According to PBE, Sn2ZrBa3O9 in Cmmm has a conduction-band effective mass of 0.29 m0.
At the EAM (force field) level, W3Ag in P2/m shows an average volume per atom of 16.7 Å^3/atom.
According to PBE, Ru2TiSr3O9 in Cmmm (uniaxial strain ∥ [100]: +0.75%) has an electronic DOS in a window of about ±0.4 eV centered on the Fermi energy of 0.347 states/eV per atom, a near-E_F spin polarization of -21.07 %, a maximum local spin moment of 1.243 μB, an energy relative to the unstrained structure of 0.470 meV atom⁻¹ and an applied uniaxial stress (σ > 0 for tension) of 1.616 GPa.
According to PBE+rVV10L, SnVS4 in P-3m1 has a calculated electronic band gap of 0.00 eV.
According to PBEsol+D3, KAlSiO4 in P31c has a calculated direct gap E_g,dir of 4.590 eV.
According to PBEsol, Ba2PbGeF12 in C2/m has an a-axis lattice constant of 6.522 Å, a unit-cell parameter b of 7.461 Å, a lattice parameter c of 9.969 Å, a theoretical density of 5.477 g/cm3, an average nearest-neighbor distance ⟨d_NN⟩ of 2.050 Å and a conventional unit-cell parameter β of 102.0 deg.
At the r²SCAN+rVV10 level, ZnSn2CuO4 in P4mm (at p = 6 GPa) shows an average volume per atom of 12.8 Å^3/atom.
At the PET-OMat-S (machine-learned potential) level, tetragonal CoLa2O4 in I4/mmm (uniaxial strain ∥ [100]: -2%) shows an average volume per atom of 13.4 Å^3/atom. As measured, unstrained CoLa2O4 (Cmce) has a volume of 13.50 Å³/atom (diffraction).
At the PBE level, SnGeBi4Te8 in C2/m shows an electronic DOS in a window of about ±0.4 eV centered on the Fermi energy of 0.448 states/eV per atom.
At the PET-OMat-S (machine-learned potential) level, NiCoFe2 in P4/mmm shows a lowest optical phonon frequency at Γ (imaginary shown as negative) of 107.1 cm⁻¹.
At the r2SCAN level, Ni3CoSi8 in C2/m (+1% isotropic strain within the (100) plane) shows an electronic DOS in a window of about ±0.4 eV centered on the Fermi energy of 0.174 states/eV per atom.
At the PET-OMat-S (machine-learned potential) level, SnGe3Se4 in C2/m (+0.5% isotropic strain within the (001) plane) shows an average volume per atom of 24.3 Å^3/atom.
At the PBE level, H2NiSO5 in C2/c shows a shortest S nearest-neighbour distance of 1.479 Å and a longest S–X distance (X = first-shell neighbor) of 1.507 Å.
According to PBEsol, TaTiN2 in P4/mmm has an a-axis lattice constant of 3.047 Å, a lattice parameter c of 4.288 Å, a theoretical density of 10.71 g/cm3, an average nearest-neighbor distance ⟨d_NN⟩ of 2.144 Å, a shortest Ta nearest-neighbour distance of 2.144 Å and a longest Ta–X distance (X = first-shell neighbor) of 2.155 Å.
According to PBEsol, RuTi in Pm-3m (cell parameters taken from VRu) has an average nearest-neighbor distance ⟨d_NN⟩ of 2.572 Å and a mean Ti-site bond distance (CN = 8) of 2.572 Å.
According to GFN1-xTB (tight binding), a 2D form of ZrSSe (ε_biax = +1.6% in plane) has a conduction-band effective mass of 1.19 m0.